First-principles data

Rh, (111) film, about 9 Å thick, with Pt for the outermost Rh / DFT (PBE) / E_vac − E_F 5.5 eV
HfMoP2 (hafnium molybdenum phosphide) (Imm2, #44), (010) face, 6.8 Å thick film / DFT (PBEsol) / DOS at E_F 0.793 states/eV per atom
Tl2Ga2SeTe3 (Fmm2, #42) / HSE06@PBE / theoretical largest E_g near the Fermi energy 0.621 eV / theoretical ε(lowest unoccupied) − ε(highest occupied) 0.621 eV
hexagonal close-packed Ag, neutral V_Ag center, supercell size: 36 atoms, reference: pure elements / PET-OMat-S (machine-learned potential) / formation energy E_f 0.7 eV [measured: Ag (Fm-3m): vacancy formation energy 1.1 eV (monovacancy)]
ScCoSi (Pnma), (010) surface, 4.0 Å film / DFT (PBEsol) / surface energy 2.1 J/m^2
3C-GeC / GFN1-xTB (tight binding) / θ_D from elastic constants 623.0 K
alpha-GeTe (R3m) / DFT (PBE) / theoretical largest E_g near the Fermi energy 0.555 eV / theoretical ε(lowest unoccupied) − ε(highest occupied) 0.555 eV [measured: optical gap 0.5 eV]
ZrSiO4 (I41/amd, #141) / SevenNet-l3i5 (machine-learned potential) / volume 11 Å³ per atom [measured: volume 10.91 Å³/atom (diffraction)]
LuNi2B2C (I4/mmm, #139), Mn_Ni center, 1 in every 10 substituted / r2SCAN+rVV10 (remark: doubtful: it includes the strain energy of another functional's geometry) / energy of substitution 0.4 eV
PtTe (platinum telluride) (R-3m, #166), neutral N_i center, 28-atom simulation cell, Te-rich chemical potentials / DFT (PBEsol) / formation energy E_f 2.9 eV
GeAsSe, sheet / vdW-DF-cx / EA 3.8 eV
HfPtSe3Te (Pm, #6) / PBE+D3(BJ) / mean spacing of neighbouring layers 6.075 Å
CdZnS2 (cadmium zinc sulfide) (P3m1, #156), (11-20) face, 7.9 Å thick film / DFT-LDA / ionisation energy 6.3 eV
Zn4TeSe3 (P-43m) / PET-OMAD-S+D3(BJ) (machine-learned potential) / VRH shear modulus G 26.17 GPa / VRH-averaged elastic modulus E 69.08 GPa / highest zone-center phonon frequency of the computed cell 217.7 1/cm / mixing energy relative to ZnSe and ZnTe in the F-43m structure 16.91 meV atom⁻¹
GaAl5P6 (gallium aluminum phosphide) (C222, #21) / DFT (PBE) / a 5.506 Å / length of lattice vector b 16.52 Å / length of lattice vector c 5.506 Å
wurtzite GaN (P63mc), (10-10) surface, 5.5 Å film / DFT (PBE) / EA 3.6 eV [measured: electron affinity 4.06 eV ((10-10) face, scanning tunnelling spectroscopy in vacuum)]